Calculated properties

rhombohedral Pb₄SSe₂Te in R3m
functional: optPBE-vdW
remark: doubtful
mean electron effective mass: 0.14 electron masses

altaite (PbTe), Ta-on-Pb substitution (Ta_Pb), site fraction 1/16
functional: HSE06
remark: doubtful
calculated widest gap near the Fermi level: 0.925 eV
experiment: undoped PbTe (rock salt, Fm-3m): band gap = 0.19 eV (4 K, earlier experiment)

monoclinic Cu₂ZrS₃ in C2/m
functional: r2SCAN
remark: doubtful
hole mass (harmonic mean over directions): 1.075 m_e

A-site-ordered perovskite AgCu₃V₄O₁₂, neutral Ag-on-vanadium antisite defect (Ag_V), supercell of 40 atoms
functional: r2SCAN
mean outward shift of the defect site's first shell of neighbours: 0.217 Å
largest shift of a host atom: 0.226 Å

monoclinic Hg₄Zn₁₂SeS₁₅ in Cm
functional: DD-r2SCANH
calculated widest gap near the Fermi level: 2.410 eV
calculated gap between filled and empty levels: 2.410 eV

tetragonal CaAgNi₄ in I4̄m2
functional: PBEsol
density of states within about 0.4 eV of the Fermi level: 1.094 states/eV per atom
shear modulus (Hill average): 65.34 GPa
Young's modulus (Hill average): 169.3 GPa
Poisson's ratio (Hill average): 0.295
longitudinal speed of sound in a polycrystal: 5.359 km/s
transverse speed of sound in a polycrystal: 2.888 km/s

La2Zn4InGa in Pmm2
functional: PBEsol
volume: 21 Å³ per atom

rhombohedral W₃Mo₃Al₂ in R32, neutral vacancy on the W sublattice (V_W), supercell of 32 atoms
functional: OFR2
density of states within about 0.4 eV of the Fermi level: 0.525 states/eV per atom

monoclinic Fr₅Br₂I₃ (110) in C2/m, 5.1 Å slab
functional: HSE06
electron affinity: 1.8 eV

monoclinic TaTiNb₁₆ in C2/m
functional: mBEEF
density of states within about 0.4 eV of the Fermi level: 1.391 states/eV per atom

In4GaAs2Sb3 in Imm2, (100) surface, 6.7 Å film
functional: LDA
ionization potential: 4.8 eV

beta-Y₂Si₂O₇ in C2/m, Li-on-Si substitution (Li_Si), site fraction 1/6
functional: GAM
calculated widest gap near the Fermi level: 3.978 eV
calculated gap between filled and empty levels: 0.123 eV

tetragonal Fe₆CoPt₂Ni in P4mm
functional: SevenNet-l3i5 (machine-learned potential)
formation energy: -0.2 eV per atom

tetragonal Ta₄CoP (101) in P4/mcc, 7.7 Å slab
functional: BEEF-vdW
remark: doubtful: it includes the strain energy of another functional's geometry
surface energy: 2.6 J/m²

monoclinic Sr₄O₃F₂ (010) in C2/m, 5.4 Å slab
functional: r2SCAN
surface energy: 1.1 J/m²

Pb4CdSTe4 in C2/m, neutral Te vacancy (next to 3 Cd and 3 Pb), 30-atom cell
functional: HSE06
calculated widest gap near the Fermi level: 0.367 eV
calculated gap between filled and empty levels: 0.328 eV

tetragonal Cr₂Co in I4/mmm, neutral vacancy on the Cr sublattice (V_Cr), Co-rich case, periodic cell with 27 atoms
functional: HSE06
remark: doubtful: it includes the strain energy of another functional's geometry
formation energy: 3.7 eV

monoclinic Sn₄PtS₉Se in Cm
functional: HSE06+D3(BJ)
calculated band gap: 2.1 eV

cubic MgY₃N in Pm3̄m, neutral vacancy on the Mg sublattice (V_Mg), 40-atom supercell, elemental reference states
functional: SevenNet-0 (machine-learned potential)
formation energy: 0.6 eV

tetragonal Ag₂Zn₂Sn in P4/mbm
functional: PET-OMat-S (machine-learned potential)
volume: 19 Å³ per atom

hexagonal Zr₂N₂Te (112̄0) in P6₃/mmc, 5.5 Å slab
functional: HISS
ionization potential: 6.3 eV

trigonal LaZrNi₂Ge₂ (112̄0) in P3̄m1, 6.3 Å slab
functional: PBEsol
density of states within about 0.2 eV of the Fermi level: 0.966 states/eV per atom

Cu2SiS3 in Imm2
functional: HSE06
calculated band gap: 1.2 eV
experiment: Cu2SiS3 (phase not stated): band gap = 2.56 eV

monoclinic TiNbSi₄ (100) in C2/m, 13.6 Å slab
functional: PBEsol
work function: 4.4 eV